Within GGA-PBEsol, CdSbScS<sub>4</sub> (No. 82) is found to have an enthalpy of formation of -0.70 eV atom⁻¹.
B<sub>2</sub>NP (No. 187) was studied in GFN1-xTB (tight binding) (remark: doubtful: it relaxed to a cell whose proportions differ from the given one's by over 8%), where its lowest Γ-point phonon frequency excluding acoustic modes (imaginary reported as negative) equals -472.5 cm⁻¹.
As measured, BaTiO3 (Pm-3m) has a volume of 13.61 Å³/atom (diffraction). cubic BaTiO3 (Pm-3m) was studied in PW91, where its average volume per atom equals 13.0 Å³ per atom.
Cd<sub>2</sub>AuAg (No. 225) was studied in DFT-LDA, where its enthalpy of formation equals -0.15 eV atom⁻¹.
Sn4SSeTe2 (P2/m) (-1.5% biaxial strain in the (001) plane) was studied in PET-OMAD-S (machine-learned potential), where its strain-induced change in total energy equals 1.670 meV atom⁻¹ and its mean in-plane stress σ<sub>∥</sub> (positive = tensile) equals -0.700 GPa.
When ZrS (P4/nmm) is measured, the volume is 19.88 Å³/atom (diffraction). WC-type ZrS (P-6m2) was studied in GFN1-xTB (tight binding), where its average volume per atom equals 19.9 Å³ per atom.
An ultrathin sheet of ordered Ge<sub>0.5</sub>Sn<sub>0.5</sub>SSe was studied in GLLB-SC (remark: doubtful), where its average electron effective mass equals 0.40 m_0.
Within PET-OMat-S (machine-learned potential), MgFeSe<sub>2</sub> (No. 8) is found to have a lowest Γ-point phonon frequency excluding acoustic modes (imaginary reported as negative) of 46.66 cm⁻¹.
Within GGA-PBEsol, ordered Hg<sub>0.25</sub>Zn<sub>0.75</sub>S (No. 6) is found to have a lattice constant a of 6.368 Å, a lattice constant b of 3.855 Å, a c-axis length of 6.732 Å, a mass density of 5.274 g/cc, a mean nearest-neighbour (NN) spacing of 2.343 Å and a conventional-cell β of 90.11 degrees.
An ultrathin sheet of ordered WSe<sub>0.5</sub>Te<sub>1.5</sub> was studied in DFT-LDA (remark: doubtful), where its CBM depth below vacuum equals 3.62 eV.
A sheet of Ga4SeS3 (+0.8% uniaxial strain in its plane, at right angles to a shortest lattice vector) was studied in r²SCAN, where its average electron effective mass equals 0.21 m_0.
Ta2V3CN4 (P3m1) (on the lattice of Ta2Nb3CN4) was studied in GGA-PBE, where its D(E) averaged from about 0.2 eV below to about 0.2 eV above E<sub>F</sub> equals 0.450 states/eV per atom.
In the lab, PtSb2 (Pa-3) shows a highest zone-centre phonon of 202 cm⁻¹ (single crystal, 295 K, far-infrared reflectivity). Within GGA-PBE, pyrite-type PtSb2 (Pa-3) (remark: without LO-TO splitting) is found to have a top zone-centre optical mode of 186 cm⁻¹.
Experiment gives TaC (Fm-3m) a formation enthalpy of -143.6 kJ/mol (298 K). WC-type TaC (P-6m2) was studied in GGA-PBE (remark: doubtful: it includes the strain energy of another functional's geometry), where its enthalpy of formation equals -0.24 eV atom⁻¹.
Within GGA-PBEsol, PbGe<sub>3</sub>Se<sub>2</sub>Te<sub>2</sub> (No. 12) (remark: doubtful: the gap is so narrow that the bands may be inverted) is found to have an average electron effective mass of 0.10 m_0.
PbAl2TiO6 (P4/mmm) was studied in SevenNet-0+D3(BJ) (machine-learned potential), where its average volume per atom equals 10.2 Å³ per atom.
Within GGA-PBEsol, an ultrathin sheet of NiBi<sub>2</sub>Te<sub>4</sub> is found to have a D(E) averaged from about 0.2 eV below to about 0.2 eV above E<sub>F</sub> of 0.699 states/eV per atom.
When Li3AsO4 (Pnma) is measured, a = 10.76 Å (X-ray powder diffraction, on the paper's own axes). When unstrained Li3AsO4 (orthorhombic, Pnma) is measured, the density is 3.07 g/cm³. Within GGA-PBE, gamma-lithium arsenate (-1.5% (001) biaxial strain) is found to have a lattice constant a of 10.73 Å, a lattice constant b of 6.248 Å, a c-axis length of 5.206 Å, a mass density of 3.041 g/cc, a mean nearest-neighbour (NN) spacing of 1.802 Å and a minimum first-shell coordination distance d<sub>min</sub> of As of 1.715 Å.
tin disulfide (No. 122) (+2.4% (001) biaxial strain) was studied in GGA-PBE, where its average volume per atom equals 31.6 Å³ per atom.
BiCoS<sub>3</sub> (No. 99) (+1% strain applied along the [001] axis) was studied in PET-OMat-S (machine-learned potential) (remark: doubtful: it relaxed to a cell whose proportions differ from the given one's by over 8%), where its strain-induced change in total energy equals 0.236 meV atom⁻¹ and its uniaxial stress (+ tensile, − compressive) equals 0.326 GPa.
NaBiZr<sub>2</sub>O<sub>6</sub> (No. 123) was studied in GGA-PBE, where its mass density equals 5.974 g/cc, its mean nearest-neighbour (NN) spacing equals 2.230 Å, its lattice constant a equals 4.127 Å, its c-axis length equals 8.331 Å and its average of the 12 shortest interatomic distances from the Na site equals 3.053 Å.
Within PET-OMAD-S (machine-learned potential), SnCu (No. 166) is found to have an enthalpy of formation of 0.13 eV atom⁻¹.
Experiment gives Mg0.5Zn0.5O (alloy, P63mc) a band gap of 4.5 eV (film). ordered Mg<sub>0.5</sub>Zn<sub>0.5</sub>O (No. 156) was studied in GW (G0W0@PBEsol), where its calculated min. direct gap equals 3.534 eV.
Cs<sub>3</sub>Cl<sub>2</sub>Br (No. 71) (-3.6% strain applied along the [100] axis) was studied in vdW-DF-cx, where its strain-induced change in total energy equals 1.876 meV atom⁻¹ and its uniaxial stress (+ tensile, − compressive) equals -0.372 GPa.
ordered AlP<sub>0.75</sub>As<sub>0.25</sub> (No. 160) (+4.5% shear deformation between [0001] and [11-20]) was studied in GGA-PBE, where its mean nearest-neighbour (NN) spacing equals 2.391 Å, its minimum first-shell coordination distance d<sub>min</sub> of Al equals 2.384 Å and its longest Al–X distance (X = first-shell neighbor) equals 2.475 Å.
As measured, Ni3Pt (Pm-3m) has a saturation moment per atom of 0.38 μB (Cu3Au type (L1_2), ordered, annealed, ordered; extrapolated to 0 K). Within DFT-LDA, L12 Ni3Pt (Pm-3m) is found to have a net magnetization of 0.47 μB per atom.
When CaI2 (hexagonal, P-3m1) is measured, the density is 3.96 g/cm³. calcium iodide (No. 58) was studied in GGA-PBEsol, where its mass density equals 4.090 g/cc, its mean nearest-neighbour (NN) spacing equals 3.088 Å, its lattice constant a equals 7.009 Å, its lattice constant b equals 7.484 Å, its c-axis length equals 4.550 Å and its average of the 3 shortest interatomic distances from the I site equals 3.101 Å.
CaTi<sub>2</sub>SnO<sub>6</sub> (No. 225) was studied in DFT-LDA (remark: doubtful), where its m<sub>h</sub>* (harmonic average over directions) equals 0.656 m_0.
In<sub>4</sub>AuSb<sub>5</sub> (No. 8) was studied in DFT-LDA, where its calculated electronic band gap equals 0.00 eV.
ilmenite-type manganese metastannate was studied in GGA-PBE (remark: doubtful: the gap is so narrow that the bands may be crossed or inverted), where its calculated electronic band gap equals 0.08 eV.
Within GGA-PBE, RuO2 (P42/mnm) (+2.4% biaxial strain in the (001) plane) is found to have a D(E) averaged from about 0.2 eV below to about 0.2 eV above E<sub>F</sub> of 0.699 states/eV per atom.
Within CHGNet 0.3.0+D3(BJ) (machine-learned potential), ScAl3O6 (Cm) (+0.5% biaxial strain in the (100) plane) is found to have a strain-induced change in total energy of 0.455 meV atom⁻¹ and a mean in-plane stress σ<sub>∥</sub> (positive = tensile) of 1.471 GPa.